Within PBEsol, Mn₃V₂Ti₃ (#71) is found to have a volume per atom of 12.8 Å^3/atom.
Within PET-OMAD-S (machine-learned potential), BaPb2Te3 (P-3m1) is found to have a volume per atom of 36.3 Å^3/atom.
bcc W (uniaxial strain ∥ [110]: -0.5%) was studied in MACE-MPA-0 (machine-learned potential), where its volume per atom equals 16.0 Å^3/atom. In experiments on unstrained W (Im-3m), the volume is 15.85 Å³/atom (diffraction).
Mg2HfBiO6 (R3) (+2.4% biaxial strain in the (0001) plane) was studied in r²SCAN, where its volume per atom equals 12.3 Å^3/atom.
orthorhombic FeSi₂ ((100) biaxial strain, ε = +1.5%) was studied in PBEsol, where its volume per atom equals 12.4 Å^3/atom. In the lab, unstrained FeSi2 (Cmce) shows a volume of 12.54 Å³/atom (diffraction).
Within PET-OMAD-S (machine-learned potential), GaPd₆Ca₂ (#12) (uniaxial strain ∥ [100]: -2%) is found to have a volume per atom of 17.5 Å^3/atom.
Within r²SCAN+rVV10, SnGeSSe (P21/m) (-1% biaxial strain in the (001) plane) is found to have a volume per atom of 23.9 Å^3/atom.
Within PET-OMat-S (machine-learned potential), CaFeSn2 (Cmcm) is found to have a volume per atom of 24.9 Å^3/atom.
Ti₂C (#164) was studied in SCAN, where its volume per atom equals 13.1 Å^3/atom.
Within PBEsol, brunogeierite (GeFe₂O₄) is found to have a volume per atom of 10.4 Å^3/atom. As measured, GeFe2O4 (Fd-3m) has a volume of 10.63 Å³/atom (diffraction).
Within PBEsol, Bi₂Sn₃Se₃Te₃ (#12) ((010) biaxial strain, ε = +2%) is found to have a volume per atom of 31.2 Å^3/atom.
Within r²SCAN+rVV10, CdBi2S4 (R-3m) (+1.5% uniaxial strain along [1-100]) is found to have a volume per atom of 24.5 Å^3/atom.
Within r²SCAN, Au2CoSn (Fm-3m) (remark: not the ground state; doubtful) is found to have a volume per atom of 17.6 Å^3/atom.
Within PET-OMat-S (machine-learned potential), Bi₂SbS₄ (#74) (uniaxial strain ∥ [100]: -2%) is found to have a volume per atom of 27.0 Å^3/atom.
Nb₆Ta (#139) ((001) biaxial strain, ε = +1.6%) was studied in r²SCAN, where its volume per atom equals 18.3 Å^3/atom.
CaAuGa (Pnma) was studied in r²SCAN, where its volume per atom equals 21.2 Å^3/atom. Measurements on it find a volume of 21.31 Å³/atom (diffraction).
Within rev-vdW-DF2, Mo₂Se (#164) is found to have a volume per atom of 16.5 Å^3/atom.
Within PBEsol, RuCrP (#62) (at p = 7.5 GPa) is found to have a volume per atom of 12.3 Å^3/atom.
Be₄RbAs₃ (#123) was studied in r²SCAN, where its volume per atom equals 18.1 Å^3/atom.
Within r²SCAN+rVV10, AsSb (Fm-3m) is found to have a volume per atom of 24.2 Å^3/atom. In the lab, AsSb (R-3m) shows a volume of 25.35 Å³/atom (diffraction).
V9Se8 (P1) was studied in HSE06, where its volume per atom equals 16.9 Å^3/atom.
Within PET-OMat-S (machine-learned potential), ZnPd₃Sr₂Ge₄ (#115) (uniaxial strain ∥ [001]: +0.5%) is found to have a volume per atom of 20.5 Å^3/atom.
ZnCd5S2Te4 (P3m1) was studied in PET-OMat-S (machine-learned potential), where its volume per atom equals 31.6 Å^3/atom.
Within r²SCAN, Ag₂RaSiS₄ (#23) is found to have a volume per atom of 24.1 Å^3/atom.